Simulation summary

Task: estimate the HSE06 result for trigonal Li2ZrF6.
Answer: mean atomic volume 11.2 Å³/atom
In experiments on it, the volume is 11.12 Å³/atom (diffraction).